Simulation summary

Zr2CoGe (space group P21/m), (001) surface, 6.9 Å film by PET-OMat-S (machine-learned potential) -> surface energy 1.5 J/m2
Heusler PrAu2In by LDA+U -> volume 21 Å³/atom [experiment: volume = 21.95 Å³/atom (diffraction)]
Co2Al3 (space group I4/mmm) by PBEsol+DMFT -> calculated band gap 0.0 eV
ScCuSSe(100) (space group C2/m), 12.4 Å thin film by vdW-DF3-opt1 (remark: doubtful: it includes the strain energy of another functional's geometry) -> surface energy 0.5 J/m2
Sr3Pt (space group P6322) by SevenNet-l3i5 (machine-learned potential) -> shear modulus (Hill average) 9.38 GPa, Young's modulus (Hill average) 24.33 GPa, elastic constant C11 30.69 GPa, elastic constant C12 13.19 GPa, elastic constant C13 14.37 GPa, elastic constant C33 34.73 GPa
MgGa2GeO6 (space group C2/c) by r2SCAN+D3(BJ) -> calculated smallest direct gap 3.006 eV
Cu6Zn6In (space group C2/m), neutral Zn vacancy (site 3 of 3), 26-atom cell, from the pure elements by rev-vdW-DF2 (remark: doubtful: it includes the strain energy of another functional's geometry) -> formation energy 0.8 eV
ZnSnO3 (space group Pnc2), (010) surface, 7.8 Å film by hybrid DFT (HSE06) -> ionization potential 6.7 eV
ordered Ta0.5Nb0.5CrMo4 (space group C2/m) by DFT (PBEsol) -> density of states within about 0.4 eV of the Fermi level 0.612 states/eV per atom, shear modulus (Hill average) 113.9 GPa, Young's modulus (Hill average) 298.2 GPa, highest zone-centre vibration of the computed cell 288.0 cm⁻¹, energy of mixing from NbCrMo4 and TaCrMo4 in the Cmmm structure -0.023 meV/atom, Poisson's ratio (Hill average) 0.308
Pt2AuZn6 (space group C2/m) by DFT (r2SCAN) -> formation energy -0.4 eV/atom
Ti2Si3 (space group Fmmm) by DFT-LDA -> density of states within about 0.4 eV of the Fermi level 0.368 states/eV per atom
Nb5Si4 (space group P63/mcm), neutral interstitial B (B_i), 36 atoms per supercell by r2SCAN+SOC -> density of states within about 0.4 eV of the Fermi level 0.524 states/eV per atom
silver indium diselenide (space group R-3m), Ge substituting for Ag (GeAg), 1 in every 7 substituted by hybrid DFT (HSE06) -> calculated widest gap near the Fermi level 0.778 eV, calculated gap between filled and empty levels 0.000 eV [experiment: undoped AgInSe2 (I-42d): band gap = 1.2 eV (powder, optical band gap)]
NbMoS3Se (space group Pm), 2D slab, 2-layer by DFT (r2SCAN) (remark: doubtful) -> work function 6.0 eV
SrCaPtAl (space group R3m), Au substituting for Pt, 25% Au by DFT (r2SCAN) -> lattice constant a 4.353 Å, lattice constant c 23.50 Å, mean distance from the doped site to its 3 nearest neighbours 2.585 Å, change in volume per atom 1.386 %
ZrCoC(10-10) (space group P-62m), 15.4 Å thin film by DFT (r2SCAN) -> work function 3.3 eV
MgNbPt2(110) (space group P4/mmm), 4.0 Å thin film by DFT (r2SCAN) -> mean distance to the nearest neighbour 2.705 Å, distance between the film's outermost nuclei 2.333 Å, shortest distance between two atoms 2.668 Å
MoSi3C4(010) (space group Cm), 6.1 Å thin film by MS-PBEl -> calculated band gap 0.0 eV
CuAg6Pd5Sn4 (space group Fmm2) by DFT (r2SCAN) -> calculated band gap 0.0 eV
La2NiAu3Ge4 (space group P-4m2) by GAM -> density of states within about 0.4 eV of the Fermi level 0.545 states/eV per atom
CuBiO3, (100) film, about 10 Å thick (on the ordered crystal's own axes), with As for the outermost Bi by HSE12 (remark: doubtful: this k-mesh is coarse for a metal) -> ionization potential 6.8 eV
B4NP2As (space group Cm) by DFT (r2SCAN) -> formation energy -0.2 eV/atom
V3Mo3Al (space group P-1), (010) surface, 11.3 Å film by DFT (PBEsol) -> density of states within about 0.2 eV of the Fermi level 0.854 states/eV per atom
Y25Sb5Se18Cl2 (space group P1), far configuration by PET-MAD-S 1.6 (machine-learned potential) -> interaction energy of the pair (negative for attraction) -0.216 eV